crystal & symmetry & theory & remark & compression modulus [GPa] & measured \\
\hline
SrMg$_2$O$_3$ & Immm & rigid-ion Morse (force field) & - & 111 & - \\
Y$_3$Ag$_2$Al & P$\bar{3}$m1 & DFT-PBEsol & - & 73 & - \\
Hg$_4$Po$_3$Te & Pm$\bar{3}$m & DFT-r2SCAN & - & 50 & - \\
Nb$_2$WTiC$_4$ & R3m & DFT-PBEsol & - & 323 & - \\
B$_{12}$SbP & R3m & MACE-MPA-0 (machine-learned potential) & - & 186 & - \\
Pt$_2$Ni$_{12}$Si$_7$ & P$\bar{6}$ & DFT-PBEsol & - & 221 & - \\
V2MnCo9 & P4/mmm & MACE-MPA-0 (machine-learned potential) & - & 185 & - \\
Sn14SiC & I-42m & PET-OMat-S (machine-learned potential) & - & 40 & - \\
Sr$_4$Pt$_2$Cd$_6$Al$_5$Ga$_3$ & Fmm2 & PET-MAD-S 1.6 (machine-learned potential) & - & 56 & - \\
LiNbO3-type magnesium titanium trioxide & - & DFT-PBEsol & - & 171 & MgTiO3 (R-3): bulk modulus 161 GPa (single crystal, high-pressure single-crystal X-ray diffraction) \\
MnPtNi$_4$ & P2/m & DFT-PBEsol & - & 221 & - \\
Sr$_2$PbSnO & P4/mmm & DFT-r2SCAN & - & 51 & - \\
Cd4HgTe5 & Cm & DFT-PBEsol & - & 41 & - \\
Ti$_3$Co$_2$Cu$_3$ & P$\bar{6}$2m & EAM (force field) & - & 100 & - \\
Mg4Zn3O7 & I4/mmm & DFT-PBEsol & - & 170 & - \\
HfPdCuIn & F$\bar{4}$3m & PET-OMAD-S (machine-learned potential) & - & 138 & - \\
Sc3AlO & Pmmm & SevenNet-l3i5 (machine-learned potential) & doubtful: it relaxed to a cell whose proportions differ from the given one's by over 8% & 79 & - \\
Co7Pd2Ni & P3m1 & EAM (force field) & - & 175 & - \\
Nb$_2$MnFe$_2$Al & Cmcm & PET-OMat-S (machine-learned potential) & - & 180 & - \\
Cs$_4$Mg$_2$Cd$_2$Sb$_3$As & Fmm2 & PET-OMat-S (machine-learned potential) & - & 16 & - \\
Ag$_4$Zn$_2$Ga$_5$ & C2/m & DFT-PBEsol & - & 88 & - \\
Mn$_4$AlZn$_3$ & I4/mmm & MACE-MPA-0 (machine-learned potential) & - & 113 & - \\
Ca2CdSbBr3 & P4/mmm & DFT-PBEsol & - & 35 & - \\
Ga$_4$AlAs$_4$Sb & R3m & SevenNet-l3i5 (machine-learned potential) & - & 57 & - \\